{"compound": "alpha-Li3N", "system": "(0001) biaxial strain, ε∥ = +2%, ε⊥ = 0", "method": "r2SCAN+D4", "static permittivity": 10.4, "experiment": "unstrained Li3N (P6/mmm): static permittivity 6 (along c, infrared reflectivity)"}
{"compound": "CsH", "space_group": "Pm-3m, cubic", "system": "+3% (111) biaxial strain", "method": "PBEsol", "static permittivity": 16.7}
{"compound": "MgCd3Zn2S6", "space_group": "P3m1, trigonal", "method": "PBEsol", "static permittivity": 9.0}
{"compound": "KSrSiO3F", "space_group": "P-6m2", "system": "on the lattice of KSrCO3F", "method": "PBEsol", "static permittivity": 11.5}
{"compound": "AgBC4P4", "space_group": "P-43m", "method": "PBEsol", "static permittivity": 4.1}
{"compound": "scheelite-type NaO4I", "system": "+1% (001) biaxial strain", "method": "PBEsol", "static permittivity": 9.4, "experiment": "unstrained NaO4I (scheelite structure, I41/a): static permittivity 6.3 (polycrystal, 298 K)"}
{"compound": "B4P3As", "space_group": "P3m1, trigonal", "system": "under +3.6% shear between [11-20] and [1-100]", "method": "PBEsol", "static permittivity": 9.6}
{"compound": "wolframite-type GaNbO4", "method": "PBEsol", "static permittivity": 26.1}